At the PET-OMat-S (machine-learned potential) level, Co8Ti (I4/mmm, No. 139) shows a volume of 11.3 Å³ per atom. At the GGA-PBEsol level, CdZnS2 (Cm) shows a volume of 21.8 Å³ per atom. According to HSE06, Hg3MgCa2O6 (C2/m, No. 12) has a volume of 16.0 Å³ per atom. At the r²SCAN level, Cu4Ca3Si2 (C2/m, No. 12) shows a volume of 19.5 Å³ per atom. According to MACE-MPA-0 (machine-learned potential), Cu2Ca4SO5 (C2/m, No. 12) has a volume of 15.4 Å³ per atom. At the GGA-PBEsol level, ZnMgTe2 (Pmn21, No. 31) shows a volume of 30.6 Å³ per atom. According to r2SCAN+D3(BJ), Sn3TeSe8 (R-3m, No. 166) has a volume of 26.9 Å³ per atom. According to r²SCAN, Ba6SbAsCl2Br4 (I4/mmm, No. 139) has a volume of 42.0 Å³ per atom. According to SevenNet-0 (machine-learned potential), AlInBSb3 (Cm, No. 8) has a volume of 27.0 Å³ per atom. According to MACE-MPA-0 (machine-learned potential), Co8BC3 (C2/m, No. 12) has a volume of 9.2 Å³ per atom. According to PET-OMat-S (machine-learned potential), In7AlCu4Fe2 (C2, No. 5) has a volume of 18.2 Å³ per atom. According to LDA, Ir2P3N (P21) has a volume of 13.5 Å³ per atom. According to r²SCAN, Mn3Si (R-3m, No. 166) has a volume of 12.0 Å³ per atom. In the lab, Mn3Si (Fm-3m) shows a volume of 11.67 Å³/atom (diffraction). According to HSE12, Y2S2Te (Immm) has a volume of 30.2 Å³ per atom. According to MS-PBEl, RuTiSrBaO6 (F-43m, No. 216) has a volume of 12.7 Å³ per atom. According to MACE-MPA-0 (machine-learned potential), TiVRuSn (F-43m) has a volume of 15.9 Å³ per atom.